Calculated properties

Formula	Space group	System	Functional	Remark	Result	experimental value
Sr2NbO4	I4/mmm	-	rev-vdW-DF2	-	density of states within about 0.2 eV of the Fermi level 0.436 states/eV per atom	-
ZrMo7	P4/mmm	-	DFT-LDA	-	density of states within about 0.2 eV of the Fermi level 0.532 states/eV per atom	-
SnPbCd2Br4I4	P-1	+1.5% biaxial strain in the (100) plane	r²SCAN+rVV10	-	longest distance from Sn to its first shell of neighbours 3.188 Å; strain normal to the (100) plane -0.773 %	-
BaSrScSbO6	R3	-	DFT (r2SCAN)	-	mean electron effective mass 0.58 m_e	-
Y3P2Bi	P-3m1	-	hybrid DFT (HSE06)	-	density of states within about 0.4 eV of the Fermi level 0.170 states/eV per atom	-
ZrNiSi3	Cmmm	at 3 GPa	HISS+SOC	-	volume 14 Å³/atom	-
Sr4N2FBr	R-3m	-	PET-MAD-S 1.6 (machine-learned potential)	-	volume 22 Å³/atom	-
CoPtNiSi3	Pmm2	-0.5% biaxial strain in the (100) plane	DFT-LDA	-	density of states within about 0.2 eV of the Fermi level 0.551 states/eV per atom	-
SiNH6F	R3m	-	PBEsol+D3	-	volume 9 Å³/atom	-
Rb2LaBiS4	P2/m	at 1 GPa	RS-DDH	-	computed band gap 2.9 eV	-
FeRh3Al2	P4/mmm	-2.4% biaxial strain in the (001) plane, other dimensions held	DFT-LDA	doubtful: differences from other cells or methods may come from unequal k-meshes, smearings or other settings	magnetocrystalline anisotropy (positive for an easy axis) 0.017 meV/atom; magnetocrystalline anisotropy per volume (positive for an easy axis) 0.217 MJ/m³	-
AlHf2NbO8	I-4m2	-2.4% biaxial strain in the (001) plane	HSE06+BSE	-	reflectance at 589 nm 13.89 %; refractive index at 589 nm 2.188	-
CmPt2	Fd-3m	at 3 GPa	DFT (r2SCAN)	-	lowest optical phonon at the zone centre (negative if imaginary) 43.41 cm⁻¹	-
Cd2GeSe4	Ama2	-	DFT (PBEsol)	doubtful: it relaxed to a cell whose proportions differ from the given one's by over 8%	formation energy -0.3 eV/atom	-
KLaTi2O6	Fm-3m	-	LDA+U	-	transverse speed of sound in a polycrystal 4.734 km/s; elastic Debye temperature 693.0 K	-
C3H5AuFAs	P21/m	-	r²SCAN+D3(BJ)	-	density 5.250 g/cm³; mean distance to the nearest neighbour 1.401 Å; lattice constant a 4.571 Å; lattice constant b 3.911 Å; lattice constant c 11.76 Å; β of the conventional cell 92.79 °	-
K2BaCd2Te4	C2/m	-	DFT (PBEsol)	doubtful	hole mass (harmonic mean over directions) 0.657 m_e	-
MnHfSb2	P-3m1	-	HSE12	without LO-TO splitting	highest zone-center phonon frequency 184 cm-1	-
ScNiO3	R3c	-	DFT (r2SCAN)	-	computed band gap 0.0 eV	-
Kr	P63/mmc	-	SevenNet-0+D3(BJ) (machine-learned potential)	without LO-TO splitting	highest zone-center phonon frequency 45 cm-1	-
Ga2TaSbO8	Cmmm	-	DFT (PBEsol)	-	transverse speed of sound in a polycrystal 3.718 km/s; elastic Debye temperature 556.7 K	-
COTe	R3m	-	HSE06+D3	-	elastic constant C13 0.72 GPa; elastic constant C33 22.45 GPa; elastic constant C44 1.70 GPa; Poisson's ratio (Hill average) 0.231	-
La5SbBi4	I4/m	+1% uniaxial strain along [001]	DFT (r2SCAN)	-	volume 37 Å³/atom	-
BaSb	P63/mmc	-	vdW-DF-cx	-	volume 42 Å³/atom	-
TlInF2	Amm2	-	SCAN	doubtful: it includes the strain energy of another functional's geometry	formation energy -1.8 eV/atom	-
C8H4Br2O2	C2/c	-	HSE06+D3(BJ)	-	computed band gap 4.7 eV	-
rock-salt BaS	Fm-3m	+0.8% biaxial strain in the (111) plane	QSGW	-	computed band gap 4.1 eV	unstrained BaS (rock salt, Fm-3m): band gap 3.78 eV (indirect)
Na4IrS4	C2/m	-	TASK	not the ground state	density of states within about 0.2 eV of the Fermi level 0.231 states/eV per atom; spin polarisation near the Fermi level -98.57 %; largest spin moment on one atom 1.473 μB	-
double perovskite Ba2FeMoO6	-	-0.8% biaxial strain in the (110) plane	DFT (r2SCAN)	-	volume 13 Å³/atom	unstrained Ba2FeMoO6 (Fm-3m): volume 13.13 Å³/atom (diffraction)
La2Si2O7	C2/m	-	vdW-DF-cx	doubtful	hole mass (harmonic mean over directions) 1.267 m_e	-
Ag6TeO6	R-3	-	hybrid DFT (HSE06)	-	computed band gap 1.2 eV	-
ZrAuSn	Pnma	-	PET-OMAD-S (machine-learned potential)	without LO-TO splitting	highest zone-center phonon frequency 210 cm-1	-